Calculated properties

- gaseous TeEt2, name: diethyltellurium: ωB97X-D3(BJ) Hirshfeld charge q(Te) 0.04 e, q_Hirshfeld per Et ligand -0.02 e
- the reaction NH2NH* → NHNH* + H* on N/Ti-terminated TiN(100): harmonic transition-state theory on RPBE//rev-vdW-DF2 log10 k_f(200 °C) in s⁻¹ 1.5, log10 k_f(300 °C) in s⁻¹ 3.4, log10 k_f(400 °C) in s⁻¹ 4.7, log10 of the backward rate constant in site⁻¹ s⁻¹ at 300 °C and unit coverages 6.7
- Ru(0001) slab with an ordered (2×2) overlayer of O adatoms in threefold hcp positions (¼ monolayer), C atom (in C6H6Mo; bonded to H, 2 C and Mo; one of 6 alike) of reacted Mo(C6H6)2 (split into C6H6Mo (on O and Ru) and C6H6 (with no bond to the surface)), adsorbed at an areal density of 0.99/nm²: PBEsol ΔSCF on r2SCAN+rVV10 geometries (remark: not checked against measurements; other products may be lower) core-level C 1s binding-energy shift (relative to C bonded to H, 2 C and Mo in gaseous Mo(C6H6)2, after adding the adsorbate-free surface's work function) -0.16 eV
- layered hexagonal phase of Al0.75Sc0.25N with an yttrium cation fraction of 8.33%, constrained to stay flat, σ = 0, single SQS configuration, Al32Sc12Y4N48: PBEsol (remark: not checked against measurements) unit-cell edge length a 3.460 angstrom, lattice constant c 4.327 angstrom
- the reaction AlCl2* → AlCl* + Cl* on Al/Ir-terminated IrAl(110): r2SCAN+rVV10//rev-vdW-DF2 (remark: this method puts whole depositions too far uphill) energy of reaction with all species adsorbed separately 0.04 eV
- TiBr2 adsorbed on Si-terminated TiSi2(111) (Strukturbericht C54): rev-vdW-DF2 sum of net atomic Bader charges over the adsorbate 0.23 e, work function change upon adsorption at one adsorbate per 1.36 nm² 0.38 eV, largest harmonic frequency of the adsorbed species 313 cm^-1
- one Ir atom on free-standing pristine monolayer 1T-PtSe2: HSE06+rVV10 on r2SCAN+rVV10 geometries (remark: not checked against measurements; may not be converged; a lower state that displaces an atom of the sheet isn't counted) through-sheet diffusion barrier from the deepest site 1.49 eV
- silicon-I, substitutional molybdenum impurity, charge -1, spin 1/2, about D2d symmetry, nucleus: Mo with 4 Si at 2.41 Å, part of the defect and with the most spin: HSE06 (remark: transition-metal guests' couplings missed their lab check; the orbital term is left out, and may be large) isotropic ⁹⁵Mo hyperfine coupling a 36.4 MHz, axial ⁹⁵Mo hyperfine coupling b (A∥ = a + 2b) -16.5 MHz
- the aqueous cleavage of the Ga-O bond of Ga(OH)2(H2O)-OGa(OH)2(H2O) (a cluster model of Ga2O3) by acetic acid, 3 further explicit waters, etchant at 1 mol/L, a path on which the metal first binds the new group: ωB97M-V/C-PCM//B3LYP-D4 (remark: this method missed its lab check; the metal has fewer neighbors than in many solids, so may react far more easily than its film; the metal may hold too few waters; ωB97M-V's barriers on metals are below measured ones; forms with a further bridge, which can be much lower, were left out) free energy of activation ΔG_act (25 °C, max. rise from reactants or any prior minimum) 40.5 kJ mol⁻¹, log10 of the reaction rate per bond in 1/s from the Eyring equation at 25 °C with 1 M etchant 5.7
- the gas-phase silylation Rh(CH2CHCHCH2)Cp + SiH4 → Rh(CH2CHCHCH2)(SiH3) + CpH: transition-state theory with Eckart tunneling on PW6B95-D3(BJ)//ωB97X-D3(BJ) (remark: not checked against measurements; part of the path wasn't followed, so the barrier may be higher; a far lower saddle may exist; another path may be far faster) log₁₀ of the rate coefficient in cm³ molecule⁻¹ s⁻¹ at 100 °C in the high-pressure limit -33.2, log₁₀ of the rate coefficient in cm³ molecule⁻¹ s⁻¹ at 200 °C in the high-pressure limit -27.7, log₁₀ of the rate coefficient in cm³ molecule⁻¹ s⁻¹ at 300 °C in the high-pressure limit -24.7, log₁₀ of the rate coefficient in cm³ molecule⁻¹ s⁻¹ at 400 °C in the high-pressure limit -22.8
- BPSG dielectric containing three boron and two phosphorus atoms per 14 silicon atoms (represented by Si28B6P4O75), one Cl2 molecule, at one cell's bottleneck, in a ring of 7 Si, 3 B, 1 P and 11 O atoms, centred 1.73 Å from the nearest atom of the undisturbed glass, closest contact Cl to B 2.62 Å: r2SCAN+rVV10 (remark: not checked against measurements; the glass is a bond-switching model; bonds of the glass change) permeation barrier (highest point on the lowest-barrier path through the glass, relative to the free gas) 1.58 eV, migration barrier from the lowest-energy site to the highest saddle point on the most favorable path through the glass 2.06 eV, ΔZPE (permeation barrier) 0.04 eV
- potassium (K) (Cmcm), axes labelled in order of increasing length, a to c: r2SCAN + Boltzmann transport with electron-phonon scattering (remark: in the main functional it relaxed into a higher symmetry) ρ_a(295 K), phonon-limited 3.19 micro-ohm cm, ρ_ph along the b axis at 295 K 3.19 micro-ohm cm, ρ_ph along the c axis at 295 K 3.22 micro-ohm cm, 295 K lattice-scattering resistivity ρ_ph (harmonic mean over the three principal axes) 3.20 micro-ohm cm, electron mean free path at 295 K, ρλ/ρ_ph 71.8 nm
- Ta3N5 (Cmcm): RPBE//rev-vdW-DF2 (remark: not checked against measurements) ΔH_f -0.88 eV/atom; vs experiment: formation enthalpy = -849.8 kJ/mol, or -1.101 eV/atom (powder, high-temperature oxide melt drop solution calorimetry)
- bare Co(0001) surface, bis(ethylcyclopentadienyl)ruthenium adsorbed on a full inhibitor layer of butanethiol (bound by BuSH → C4H9S* + ½ H2; 6.1 per nm²), less one molecule per cell,, 1.47 nm² periodic slab model: transition-state theory on optB88-vdW//r2SCAN+rVV10 (remark: not checked against measurements; with estimated vibrations) log10(k_des/s⁻¹) for molecular desorption at 150 °C 10.6, log10(k_des/s⁻¹) for molecular desorption at 250 °C 12.1, log10(k_des/s⁻¹) for molecular desorption at 350 °C 13.1
- organosilicate glass (SiCOH) with CH3/Si = 2/3 (Si27C18O45H54 model), reaction Si-O + CH3OH → Si-OCH3 + H-O of one molecule with one Si-O bond, attack on the Si of one SiO4 unit, at a 1.63 Å bond selected for a low-lying TS and product, leaving O shared by 2 Si at an angle of 126°: PBE0-D3(BJ) on r2SCAN+rVV10 geometries (remark: barely checked against measurements; the glass is a bond-switching model; probably about 0.2 eV too low, to judge by coupled cluster on molecules) E(TS) − E(free molecule) − E(empty glass) 0.80 eV, E_a (from the molecule's lowest state next to the bond) 1.30 eV
- Hf0.5Zr0.5O2 with the monoclinic P21/c structure, Er acceptors on 18.8% of the cation sublattice, O-site vacancies (4.69%) providing charge compensation, σ = 0, single SQS configuration, Hf13Zr13Er6O61: r2SCAN+rVV10 O effective coordination number 3.4, average first-shell bond length of O 2.143 angstrom
- non-crystalline InGaZnO4, O atom (bonded to 1 In, 1 Ga and 2 Zn at 1.90 to 2.17 Å) (the higher in coupling of 2 such), pristine, quenched model 5: LAK on r2SCAN geometries (remark: such values missed their lab check; a learned potential made the glass) ¹⁷O C_Q -2.72 MHz
- neutral Al atom interacting with a neutral P atom in vacuum, lowest-energy state found, with respect to the isolated atoms: scalar-relativistic LDA (remark: not checked against measurements) interatomic potential energy U(r) at r = 0.4 Å 945.1 eV, interatomic potential energy U(r) at r = 0.45 Å 729.3 eV, interatomic potential energy U(r) at r = 0.5 Å 544.1 eV, interatomic potential energy U(r) at r = 0.6 Å 305.0 eV, interatomic potential energy U(r) at r = 0.7 Å 180.6 eV, interatomic potential energy U(r) at r = 0.8 Å 112.9 eV
- Br atom transfer from adsorbed MoO2Br to the Si-terminated Mo3Si(110) surface, leaving MoO2*: harmonic transition-state theory on optB88-vdW//rev-vdW-DF2 (remark: the same calculation in rev-vdW-DF2 missed its lab check on barriers) log10 k_f(200 °C) in s⁻¹ 5.1, log10 k_f(300 °C) in s⁻¹ 6.5, log10 k_f(400 °C) in s⁻¹ 7.5, log10 of the backward rate constant in site⁻¹ s⁻¹ at 300 °C and unit coverages 5.3
- dissociation of adsorbed Al(CH3CH(CH2)CH3)3Br into adsorbed Al(CH3CH(CH2)CH3)3 and Br on Al-terminated Al3Ti(110): RPBE//rev-vdW-DF2 (remark: this method puts whole depositions too far uphill) energy of reaction with all species adsorbed separately 0.24 eV
- gas-phase reaction Hf(NMe2)3(NEt2) → Hf(NMe2)2(NEt2) + NMe2: a collision-limit estimate on ωB97M-V//PBE0-D3(BJ) (remark: not checked against measurements) upper-bound log10 k(p→∞) at 200 °C, with k in s⁻¹ -23.8, upper-bound log10 k(p→∞) at 300 °C, with k in s⁻¹ -16.1, upper-bound log10 k(p→∞) at 400 °C, with k in s⁻¹ -10.8
- gaseous Au(C2H4), name: (ethylene)gold: ωB97M-V//ωB97X-D3(BJ) (remark: not checked against measurements; unsure, as CCSD(T) disagrees) EA (adiabatic, anion made up of loosely associated fragments) 1.60 eV, anion vertical detachment energy (anion consists of loosely bound fragments) 1.99 eV
- aqueous conversion of [SiO2F2]²⁻ (tetrahedral, singlet) to [SiF2(OH)4]²⁻ (octahedral, singlet), liquid water as the balancing species: ωB97M-V/SMD//B3LYP-D4 with no outer waters (remark: not checked against measurements) standard Gibbs energy change at 25 °C 6.1 kJ mol⁻¹
- freestanding ZrO2 membrane with (100) faces and 6 cation layers, derived from the centrosymmetric Pbcn polymorph, indexed with a = 5.0 Å, b = 5.6 Å, c = 5.2 Å, clean slab biaxially strained by -1.5%: HSE06 on r2SCAN+rVV10 geometries (remark: not checked against measurements; the Pbcn crystal isn't quite a minimum; the film left that phase as it relaxed, and what it became depends on the search; the k-mesh can miss a band edge) ionisation potential averaged over the two faces 8.39 eV, electron affinity averaged over both surfaces 3.38 eV, computed E_gap (counting any surface states) 5.00 eV
- (La, Na) co-doped Ruddlesden-Popper Sr2TiO4 (2 La and 2 Na on Sr sites per 4 formula units), lowest arrangement found, stress-free, space group Cmm2, the ideal Ruddlesden-Popper cell's axes a ≤ b: PBEsol (remark: not checked against measurements; includes local shifts around the defects) average Ti polar off-centering along a 0.000 angstrom, average polar displacement of Ti along b 0.000 angstrom, average polar displacement of Ti along c 0.092 angstrom, polarization P from ionic displacements and formal charges 7.1 μC cm⁻²
- gas-phase reaction W(SiMe3)F5 → WF5 + SiMe3: a collision-limit estimate on PBE0-D3(BJ) (remark: not checked against measurements) upper-bound log10 k(p→∞) at 200 °C, with k in s⁻¹ -0.3, upper-bound log10 k(p→∞) at 300 °C, with k in s⁻¹ 3.2, upper-bound log10 k(p→∞) at 400 °C, with k in s⁻¹ 5.7
- a-In-Zn-O (In:Zn = 1:1) containing an O_i defect, at a site where it rests at charge 0 as a peroxide ion, with O bonded to Zn at 2.01 Å, Zn at 2.09 Å, In at 2.22 Å, and O bonded to In at 2.15 Å, In at 2.46 Å: HSE06 (remark: a learned potential made the glass; not checked against measurements, and a related check on crystals missed; one site in one model) (0/2-) defect level above the top of the valence band 1.21 eV
- low quartz (silica), palladium dopant on a silicon site, lowest formation energy configuration for each q: HSE06 (remark: the supercell may bias an open shell's anisotropy; not checked against measurements) lowest eigenvalue of the elastic dipole tensor in charge state -1, with the Fermi level at the VBM (positive for lattice expansion) -0.1 eV, elastic dipole P_mid (intermediate eigenvalue, positive for outward expansion of the crystal), charge -1, E_F = VBM 1.7 eV, highest elastic dipole principal value for the defect with charge -1, Fermi level at the top of the valence band (expansion positive) 11.8 eV
- 2H-WS2 (P63/mmc), Cd on W's site, with the pure elements as reservoirs: rev-vdW-DF2 with HSE06 band edges (remark: not checked against measurements) formation energy ΔE_f with the Fermi level at the center of the bandgap 5.30 eV, q minimizing the formation energy E_f(q) at E_F = E_g/2 above the VBM -1 e
- vapor-phase elimination of atomic Cl from OsOCl3 to give OsOCl2: ωB97M-V//ωB97X-D3(BJ) (remark: not checked against measurements) D_0 2.48 eV
- the gas-phase reaction Se(NHtBu)2 → Se(NHtBu) + NHtBu: ωB97M-V//PBE0-D3(BJ) (remark: not checked against measurements) bond dissociation enthalpy at 298 K 205.4 kJ mol⁻¹, reaction Gibbs energy, Δ_rG, at T = 298 K and p = 1 bar 142 kJ mol⁻¹, reaction Gibbs energy, Δ_rG, at T = 500 K and p = 1 bar 97 kJ mol⁻¹, reaction Gibbs energy, Δ_rG, at T = 700 K and p = 1 bar 53 kJ mol⁻¹
- neutral Br atom interacting with a neutral Nb atom in vacuum, lowest-energy state found, with respect to the isolated atoms: scalar-relativistic LDA (remark: not checked against measurements) interatomic potential energy U(r) at r = 2.2 Å -4.402 eV